BeGeAs<sub>2</sub> (R3m), B-for-Be substitution (B<sub>Be</sub>), sublattice concentration 1/7 by DFT-PBE → substitution energy E<sub>sub</sub> 1.23 eV
NiAgAl<sub>2</sub> (R-3m), (11-20) surface, 8.4 Å thick film by EAM (force field) → surface formation energy 1.20 J/m²
ZrSe2 (Pca21), (100) surface, 13.3 Å film by rSCAN (remark: doubtful: it includes the strain energy of another functional's geometry) → surface formation energy 0.83 J/m²
rock-salt lead(II) selenide, neutral native Pb interstitial (Pb<sub>i</sub>), lead-rich, 32 atoms/cell by MACE-MPA-0 (machine-learned potential) → formation energy 1.94 eV
zinc-blende indium(III) phosphide, (110) surface, 10.5 Å thick film by HSE06@PBE → theoretical smallest direct gap 1.622 eV [experimental value: bulk InP (cubic (-43m), F-43m): band gap = 1.35 eV]
ThSc<sub>3</sub> (Pm-3m) by DFT (LDA) → V/N 24.2 Å³ per atom
MgSiN2 (R-3m), (11-20) surface, 8.5 Å film by HSE06@PBE → theoretical smallest direct gap 3.652 eV [experimental value: MgSiN2 (Pna21): smallest direct gap = 6.35 eV (film, optical transmittance)]
1T-Nb<sub>2</sub>CS<sub>2</sub>, 2D form, layer count 1 by PBE+D3(BJ) → ΔH<sub>f</sub> -0.96 eV atom⁻¹
V<sub>2</sub>TaTiC<sub>4</sub> (P2/c), Cr-for-vanadium substitution (Cr<sub>V</sub>) (site 2 of 2), doped with 25% chromium by DFT-PBE → lattice parameter a 5.220 angstrom, b-axis length 6.076 angstrom, lattice constant c 5.251 angstrom, average nearest-neighbor distance at the 6-coordinate dopant site 2.112 angstrom, per-atom volume change ΔV/V<sub>0</sub> -0.404 %
Hf2TiCN2 (Imm2), (010) surface, 4.5 Å film by DFT-PBE → average nearest-neighbor distance ⟨d<sub>NN</sub>⟩ 2.162 angstrom, film thickness measured between the outermost atomic centers 2.388 angstrom, minimum nearest-neighbour distance 2.133 angstrom
Li<sub>2</sub>TaNbO<sub>6</sub> (R3) by DFT-PBE → arithmetic mean of the Voigt and Reuss shear moduli 69.59 GPa, VRH Young's modulus 173.3 GPa, energy of mixing ΔE<sub>mix</sub> (reference states: LiTaO<sub>3</sub> and LiNbO<sub>3</sub>, both in space group R3c) 2.263 meV atom⁻¹, polycrystalline Poisson's ratio ν (Hill average) 0.245, speed of sound (longitudinal, polycrystalline) 5.923 km s⁻¹, aggregate shear-wave velocity V<sub>S</sub> 3.442 km s⁻¹
Ge<sub>2</sub>SSe (Pmc2<sub>1</sub>), 2D form, 2-layer by PBE0@PBE → theoretical bandgap energy 2.27 eV [experimental value: bulk Ge2SSe (alloy, Pnma): band gap = 1.28 eV (optical absorption)]
platinum ditelluride (P-3m1), (11-20) surface, 6.1 Å thick film by DFT-PBEsol (remark: doubtful: it includes the strain energy of another functional's geometry) → surface formation energy 0.85 J/m²
CoNiCu<sub>2</sub> (Pmmm), (110) surface, 8.1 Å thick film by DFT (LDA) → net magnetization 0.51 μ_B/atom
CsNaSe (F-43m) by DFT-r2SCAN → maximum zone-centre phonon frequency ω<sub>max</sub> of the modelled cell 119.3 cm^-1
BeNi (P4/mmm), neutral H interstitial (H<sub>i</sub>), 32-atom supercell at -0.8% (001) epitaxial strain by DFT-PBE → density of states within about 0.4 eV of the Fermi energy 0.389 states/eV per atom